Relaxed structures from a DFT study of 2H-MoTe2 (P63/mmc) with V on 12.5% of the Mo sites (1.6×10²¹ cm⁻³); bulk layered crystal, periodic array of neutral dopants, at the undoped r2SCAN+rVV10 lattice

They can include metastable forms, forms that only their symmetry keeps from distorting, and reference structures, such as a clean host or a free molecule. Many lattices were held, and may come from another functional.

A doped cell (Mo7VTe16, net moment 0.9 μB), relaxed in r2SCAN+rVV10 on the undoped crystal's lattice:
{"group": "P-6m2", "cell": {"a": 7.084, "c": 14.181}, "sites": [["Mo", "1f", "2/3", "1/3", 0.5], ["Mo", "3j", 0.5038, 0.0076, 0], ["Mo", "3k", 0.1666, 0.3333, 0.5], ["Te", "2g", 0, 0, 0.3732], ["Te", "2i", "2/3", "1/3", 0.1296], ["Te", "6n", 0.0002, 0.5001, 0.3733], ["Te", "6n", 0.1646, 0.3292, 0.1243], ["V", "1a", 0, 0, 0]]}
